crystal, symmetry, system, theory, calculated bandgap [eV], experimental value
K2SiAs2, "Ibam, No. 72", -, DD-RSH-CAM with spin-orbit coupling, 2.13, -
AlTi3N, "P4/mbm, No. 127", -, r2SCAN, 0.00, -
Na8Tl7Ni8FeF48, P312, -, HSE06, 4.05, -
La2SnO5, Pnma, -, evGW0, 5.06, -
cobalt metaborate, "C2/c, No. 15", -, r2SCANh, 3.20, -
Sn5Se6, C2/m, -, r2SCAN+rVV10, 0.00, -
Y2BaSe4, "Pnma, No. 62", -, r2SCAN, 1.80, -
HgGa4As4Se, R3m, -, r2SCAN+rVV10, 0.56, -
Pd23TaSb12Te12, "R3, No. 146", -, r2SCAN, 0.00, -
Lu4Ba3O9, "R3, No. 146", -, DD-r2SCANH with spin-orbit coupling, 6.05, "band gap 5.64 eV (powder, diffuse reflectance)"
NiCd7Ag16Si8O32, "C2, No. 5", -, HSE06, 1.63, -
SnZrO3, "R-3, No. 148", -, G0W0 with spin-orbit coupling, 3.52, -
Ag2GeO3, P212121, -, HSE06, 1.50, Ag2GeO3 (phase not stated): band gap 1.8 eV
NiSi64, P-43m, no spin, r2SCAN+rVV10, 0.52, -
perovskite TiYO3, "Pnma, No. 62", -, r2SCAN, 0.13, "band gap 1.0 eV (Mott gap, approximate)"
Zn3K2Te4, "Ibam, No. 72", -, r2SCAN+rVV10, 2.00, -